When the (100) surface of As1 Ga3 P2 (space group No. 119) (3.9 Å slab) is calculated with MS2, the electron affinity is 3.5 eV.

Experiment gives the (110) surface of Ga1 Sb1 (F-43m) an ionisation energy of 4.91 eV ((110) face). When the (110) surface of Ga1 Sb1 (12.8 Å slab) is calculated with PBE, the ionization potential is 4.4 eV.